DFT results

rev-vdW-DF2 predicts that H-phase Ti$_2$AlN has an elastic constant C$_{33}$ of 291 GPa, an elastic constant C$_{44}$ of 130 GPa and an elastic constant C$_{66}$ of 124 GPa. r²SCAN predicts that fluorite CdF$_2$ (space group Fm-3m, no. 225) has an elastic constant C$_{33}$ of 191 GPa, an elastic constant C$_{44}$ of 24.0 GPa and an elastic constant C$_{66}$ of 24.0 GPa. Experimentally, it has a C44 of 21.8 GPa.